## H2 O4 Se1 [P212121], -0.5% axial strain in the [010] direction
MACE-MPA-0+D3(BJ) (machine-learned potential) results
mean atomic volume: 12 Å3/atom
experiment: unstrained H2 O4 Se1 (P212121): volume = 11.54 Å³/atom (diffraction)

## beta-copper pyrophosphate [C2/m], external pressure of 6 GPa
DFT-PBE results
average DOS within approximately ±0.4 eV of the Fermi level: 0.466 states/eV per atom
maximum atom-resolved spin moment: 0.000 μ_B

## Ba4 O1 Rb1 Sb3 [I4/mcm], +2% equibiaxial strain in (001)
DFT-PBE results
lattice strain Δd/d0 of the (001) planes: -1.172 %

## 3R-copper scandium oxide, external pressure of 6 GPa
optB88-vdW results
average DOS within approximately ±0.2 eV of the Fermi level: 1.085 states/eV per atom
average Fermi velocity: 1.680 10⁵ m/s

## hafnium tetrachloride [P2/c]
optB88-vdW results
mean atomic volume: 26 Å3/atom
experiment: volume = 27.35 Å³/atom (diffraction)

## Al6 Cu2 Ru1 [Cmcm]
DFT-PBEsol results
mean atomic volume: 16 Å3/atom

## BaSi6N8 [Imm2], +1.8% shear strain between [001] and [010]
DFT-PBEsol results
me*: 1.06 mₑ

## A15 niobium-tin, external pressure of 3 GPa
DFT-PBE results
computed bandgap: 0.0 eV
experiment: Nb3Sn (A15, Pm-3n) at ambient pressure: band gap = 0 eV (a metal, no gap)

## ordered Zr0.5Ti0.5Se2, sheet, +2% in-plane biaxial strain
HSEsol results
computed smallest direct gap: 0.573 eV

## ZnHgI4 [P-4m2], +2.4% biaxial strain in the (001) plane
PET-OMat-S+D3(BJ) (machine-learned potential) results
energy relative to the unstrained structure: 3.195 meV atom⁻¹
average of the two in-plane principal stresses (tension taken as positive): 0.541 GPa

## galena (PbS) [Fm-3m]
DFT-r2SCAN results
volumetric mass density: 7.456 g/cm³
average distance from each atom to its closest neighbor: 2.987 Å
cell parameter a: 5.974 Å
average nearest-neighbor distance at the 6-coordinate Pb site: 2.987 Å
experiment: density = 7.58 g/cm³ (galena), a = 5.94 Å (295 K, synchrotron X-ray powder diffraction)

## O7 Sc2 Ti2 [Fd-3m]
DFT-PBEsol results
enthalpy of formation: -3.3 eV atom⁻¹

## ordered Si0.5Sn0.5 [P63mc]
vdW-DF-cx results
mean atomic volume: 27 Å3/atom

## lead selenide, sheet, +1.2% in-plane biaxial strain
GFN1-xTB (tight binding) results
energy relative to the unstrained structure: 3.824 meV atom⁻¹
avg. in-plane σ2D (tension > 0): 1.183 N/m

## S3 Se4 Te1 Zr4 [Cm]
r²SCAN+D3(BJ) results
computed smallest direct gap: 0.284 eV

## ordered Ge0.25Si0.75 [Cm], +1% axial strain in the [001] direction
RPBE results
me*: 0.26 mₑ